When Nb2TiB (space group Cmcm, No. 63) is calculated with r2SCAN, the volume is 14.4 Å³/atom.
We ran r2SCAN on BePa2B10 (space group Cmmm, No. 65) and found that its volume is 9.5 Å³/atom.
When Rb2W3O12Te (space group P31c, No. 159) is calculated with r2SCAN, the volume is 15.7 Å³/atom. Experiment gives Rb2W3O12Te (P31c) a volume of 15.46 Å³/atom (diffraction).
We ran HSE06 on Ga3Mg3N5 (space group R3m, No. 160) and found that its volume is 11.8 Å³/atom.